PBEsol run on tetragonal bismuth oxyselenide [I4/mmm], biaxial ε∥ = -1.5%, (110) plane finished: lattice constant a = 3.863 Å, unit-cell parameter c = 11.97 Å, theoretical density = 9.841 g cm⁻³, mean distance to the closest neighbouring atom = 2.486 Å, minimum distance from O to its nearest neighbors = 2.307 Å, first-shell O bond distance (max.) = 2.307 Å; vs lab value: unstrained Bi2O2Se (tetragonal layered, I4/mmm): a = 3.88, c = 12.16 Å
HSE06 run on cubic AlNiCoNb [F-43m], [111] axis strained uniaxially by -1% finished: magnetic moment per atom = 0.62 Bohr magnetons per atom
PBEsol run on rhombohedral Sc3Gd3TeO12 [R3] finished: ν (Hill average) = 0.299, longitudinal sound velocity vl (polycrystalline) = 6.178 km s⁻¹, transverse elastic wave velocity in the polycrystal = 3.308 km s⁻¹, Debye temperature (elastic) = 473.2 K
LDA run on trigonal Al2ScSi2 [P-3m1] finished: formation energy = -0.34 eV atom⁻¹
r2SCAN run on tetragonal SrB2C2 [I4/mcm] finished: computed direct gap Eg,dir = 0.796 eV
PBEsol run on Sc2Zr2Cd [I4/mmm] finished: incompressibility = 79 GPa
PBEsol run on rhombohedral Ga3ScZn2O8 [R-3m] finished: incompressibility = 177 GPa
PET-OMat-S (machine-learned potential) run on monoclinic SnHgLi2SeTe3 [Cm] finished: atomic volume = 32.0 Å³/atom
PBEsol run on orthorhombic Al2PtCo [Pmc21] finished: incompressibility = 166 GPa
rMS-RPBEl run on NbMoTe4 [P-6m2] (remark: doubtful: it includes the strain energy of another functional's geometry) finished: formation energy = -0.36 eV atom⁻¹
PET-OMAD-S (machine-learned potential) run on ScCd2 [P6/mmm] finished: atomic volume = 20.9 Å³/atom
HSE06 run on cubic iron(II,III) oxide, at p = 10 GPa (remark: doubtful: the run may have ended in a false, metastable or unconverged electronic or spin state) finished: largest local magnetic moment (spin contribution) = 3.998 Bohr magnetons; vs lab value: Fe3O4 (Fd-3m) at ambient pressure: ordered moment 4 μB (powder, for Fe, 298 K, A (tetrahedral) site, room temperature uncertain)